Simulation summary

SCAN gives B3As2Sb (space group P3m1, No. 156) an E_f of 0.12 eV atom⁻¹.
r²SCAN-L predicts that CuAlTe2 (space group I-42d) has a volume of 27.5 Å^3/atom.
DFT (PBEsol) gives Ni2LaAlAs2 (space group P-3m1, No. 164) an E_f of -0.79 eV atom⁻¹.
PET-OMat-S (machine-learned potential) predicts that Pb2CGe (space group P-4m2) has a Hill shear modulus of 20.47 GPa, an aggregate Young's modulus Y (VRH) of 54.25 GPa, a stiffness matrix element C11 of 72.83 GPa, a stiffness matrix element C12 of 38.01 GPa, a stiffness matrix element C13 of 43.78 GPa and a stiffness matrix element C33 of 69.19 GPa.
SG4 gives Al5As2P3 (space group R3m, No. 160) a computed minimum direct band gap of 2.057 eV.
DFT (PBEsol) gives Sr2TaNbO7 (space group Cm) (-3% biaxial strain in the (001) plane) a volume of 17.2 Å^3/atom.
r2SCAN meta-GGA predicts that Ba2CaB2O6 (space group R-3m) has a minimum optical phonon frequency ω_min at the Γ point (imaginary modes negative) of 41.94 cm^-1.
DFT (PBEsol) predicts that ScInLi2Se3S (space group P1, No. 1) has a static dielectric constant of 8.6.
r2SCAN meta-GGA gives Ba4SrO5 (space group I4/m) a volume of 20.5 Å^3/atom.
HSE06 hybrid DFT gives Mo3HfC2N2 (space group P-3m1, No. 164) (remark: doubtful: it includes the strain energy of another functional's geometry) an E_f of -0.33 eV atom⁻¹.
HSE12s gives GaTiAs (space group P4/nmm, No. 129) a computed VBM–CBM gap of 0.00 eV.
DFT (PBEsol) gives Nb3HfN4 (space group Pmm2, No. 25) a bulk resistivity at room temperature of 29.6 μΩ-cm.
PBEsol+D3(BJ) gives BaMgIn3 (space group I-4m2) (+1% biaxial strain in the (001) plane) a DOS near EF (about ±0.2 eV) of 0.326 states/eV per atom, an E_strained − E_unstrained of 1.205 meV per atom and a mean in-plane stress σ∥ (positive = tensile) of 0.765 GPa.
SG4 predicts that silver aluminum telluride (AgAlTe2) (space group P-4m2, No. 115) has an E_f of -0.21 eV atom⁻¹.
PET-OMAD-S (machine-learned potential) predicts that BaSrAlNbO6 (space group F-43m) (remark: doubtful: the cell and its end members may not have kept one structure) has a Sr2AlNbO6–Ba2AlNbO6 mixing energy (Fm-3m endmembers as reference) of 7.088 meV per atom.
MACE-MPA-0 (machine-learned potential) gives Li5Se (space group P-62m, No. 189) (remark: without LO-TO splitting) a highest-frequency Γ mode without LO–TO splitting of 398 cm^-1.
HSE06 hybrid DFT predicts that Zn3Ca2SrBa6 (space group Cmm2, No. 35) ((001) biaxial strain, ε = +1.5%) has a DOS near EF (about ±0.4 eV) of 1.019 states/eV per atom and a mean in-plane stress σ∥ (positive = tensile) of 0.399 GPa.
HSE06 hybrid DFT gives Al3Rh (space group P6_3/mmc, No. 194) an E_f of -0.80 eV atom⁻¹.
HSEsol gives delafossite silver indium oxide (uniaxial strain ε = +1.2% along [1-100]) a volume of 14.4 Å^3/atom. Experimentally, unstrained AgInO2 (R-3m) has a volume of 14.63 Å³/atom (diffraction).
DFT (PBEsol) gives Ga3Cu2La (space group P6/mmm, No. 191) a minimum optical phonon frequency ω_min at the Γ point (imaginary modes negative) of 78.93 cm^-1, a phonon-limited in-plane resistivity ρab at 300 K of 16.71 μΩ-cm, a c-axis electron-phonon resistivity at 300 K of 15.61 μΩ-cm, an electron-phonon mass enhancement parameter λ of 0.354 and an electronic mean free path at T = 300 K of 9.487 nm.
r2SCAN meta-GGA gives RuMoVTi (space group F-43m, No. 216) a density of 8.579 g/cm3, a ⟨dNN⟩ of 2.649 Å, a cell length a of 6.118 Å and a mean distance between the ruthenium site and the 8 closest atoms of 2.649 Å.
optPBE-vdW predicts that CaNiZn4 (space group P-6m2) has a volume of 17.1 Å^3/atom.
rVV10 gives Mn3LiS4F2 (space group P-3m1, No. 164) (uniaxial strain ε = -2% along [11-20]) a minimum optical phonon frequency ω_min at the Γ point (imaginary modes negative) of 28.47 cm^-1.
EAM (force field) gives WTa (space group Cmme, No. 67) a volume of 16.8 Å^3/atom.